Calculated properties

hexagonal Rh3BaB2 in #191, -2% biaxial strain in the (0001) plane / mBEEF / density of states N(E) averaged over approximately E_F ± 0.2 eV 0.323 states/eV per atom / E(ε) − E(0) 15.88 meV/atom / direction-averaged in-plane stress σ_ip (positive for tension) -8.699 GPa
rhombohedral V2Sr2BaO8 in #160 / DFT (r2SCAN) / volume 14.8 A^3/atom
tetragonal TlPO4 in #82 / WC / effective mass of electrons 1.18 mₑ
orthorhombic Al2Ga3InAs6 in #25 / PET-OMAD-S (machine-learned potential) (remark: without LO-TO splitting) / highest-frequency Γ mode without LO–TO splitting 357 cm^-1
Hf3CB2 in I4/mmm / BEEF-vdW / E_f -0.60 eV atom⁻¹
trigonal Zr2HfBa3O9 in #164 / r2SCAN+D3(BJ)-ATM / static ε_r 45.5
NbMoVCrC2 in P4mm / RPA@r2SCAN / E_f -0.28 eV atom⁻¹
AlN in F-43m, -1.5% uniaxial strain along [111] / PBEsol+D3(BJ) / volume 10.3 A^3/atom; vs observed: unstrained AlN (P63mc): volume = 10.43 Å³/atom (diffraction)
orthorhombic ZrNb2C3 in #71 / DFT (PBEsol) / density of states N(E) averaged over approximately E_F ± 0.2 eV 0.320 states/eV per atom / unscreened plasma energy averaged over polarisation directions 6.082 eV / ρ_0λ averaged over transport directions 9.666 10⁻¹⁶ Ω m²
monoclinic Bi2BaO4 in #12, at 4.5 GPa / r2SCAN+D3(BJ) / softest optical mode frequency at q = 0 (negative if unstable) 44.20 cm^-1
orthorhombic HgCd4Se2Te3 in #44 / DFT (LDA) / volume 30.8 A^3/atom
rhombohedral Ge2Se3 in #166 / r2SCAN+rVV10 / volume 22.1 A^3/atom